Calculated properties

crystal & space group & experiment & theory & ΔE_f [eV atom⁻¹] \\
\hline
Hg3CdTe4 & P-43m & - & DFT-r2SCAN & -0.29 \\
PbSe & P4/nmm & PbSe (Fm-3m): formation enthalpy -99.26 kJ/mol (powder, oxide-melt solution calorimetry) & r2SCAN+rVV10 & -0.50 \\
ZnO & Pm-3n & ZnO (zincite, P63mc): formation enthalpy -348.28 kJ/mol, or -1.8048 eV/atom (298 K) & r2SCANh & -1.57 \\
LiAl2SbO6 & Pmn2_1 & - & DFT-r2SCAN & -2.53 \\
GdMg3Tl4 & P4/mmm & - & DFT-r2SCAN & -0.15 \\
ErRhZn & Pnma & - & DFT-PBE & -0.74 \\
BaVO2N & P4mm & - & r2SCAN+rVV10 & -2.39 \\
K3FeO2 & P4_2/mnm & - & DFT-r2SCAN & -1.24 \\
Eu2NbMoN4 & Pmma & - & DFT-PBE & -0.97 \\
LaEuHf2N4 & R-3m & - & DFT-r2SCAN & -1.77 \\
Pb2Y2O7 & Fd-3m & - & DFT-r2SCAN & -2.32 \\
YNi2Al3 & P6/mmm & - & DFT-r2SCAN & -0.69 \\
Ba3Al2P4 & C2/c & - & r2SCAN+rVV10 & -1.18 \\
TiVMo & I4mm & - & DFT-PBE & -0.06 \\
Ni3S2 & Pc & Ni3S2 (R32): formation enthalpy -202.9 kJ/mol (298 K) & DFT-r2SCAN & -0.40 \\
LuCd2TaO6 & P2_1/c & - & DFT-HSE06 & -2.40 \\